First-principles data

With GFN1-xTB (tight binding), we obtain for Ru9Rh in P-6m2 ((0001)-plane biaxial strain: +2.4%) a strain energy of 20.81 meV/atom and an average in-plane stress (σxx + σyy)/2 (tensile > 0) of 8.934 GPa. When unstrained Cs3AlF6 (Fm-3m) is measured, the volume is 20.26 Å³/atom (diffraction). Calculations on cubic caesium hexafluoroaluminate (-1% [111] uniaxial strain) with MACE-MPA-0 (machine-learned potential) yield a cell volume per atom of 20.9 A^3/atom. Calculations on Mg2ZnCdO4 in P-4m2 (-1% [110] uniaxial strain) with PET-OMat-S (machine-learned potential) yield a strain energy of 0.215 meV/atom and a uniaxial stress (+ tensile, − compressive) of -0.541 GPa. Calculations on GeSe in P63mc (at 2 GPa) with r2SCAN meta-GGA yield an electron effective mass of 1.27 mₑ.